At the optB86b-vdW level, InAl3P4 [Cm, No. 8] shows a computed min. direct gap of 1.734 eV.
At the revPBE0 level, Ca3Hf2O7 [I4/mmm] shows a computed min. direct gap of 6.316 eV.
According to DSH, Na3InP2 [Ibam, No. 72] (-2% (001) biaxial strain) has a computed min. direct gap of 1.848 eV. In experiments on unstrained Na3InP2 (P21/c), the band gap is 1.37 eV (powder, UV-Vis reflectance).
According to HSE06+D3(BJ), HfZrTi2S8 [P3m1, No. 156] (-1% [11-20] uniaxial strain) has a computed min. direct gap of 1.224 eV.
According to optB88-vdW, Sr2HfO4 [Pbam, No. 55] has a computed min. direct gap of 3.471 eV.
According to SCAN+rVV10, wurtzite-derived Mg2PN3 has a computed min. direct gap of 5.020 eV.
At the MGGAC level, Cd5S4Se [R3m, No. 160] (under an applied pressure of 6 GPa) shows a computed min. direct gap of 1.954 eV.
At the GFN1-xTB (tight binding) level, TiSi3C4 [Pmm2, No. 25] (+1% (001) biaxial strain) shows a computed min. direct gap of 1.076 eV.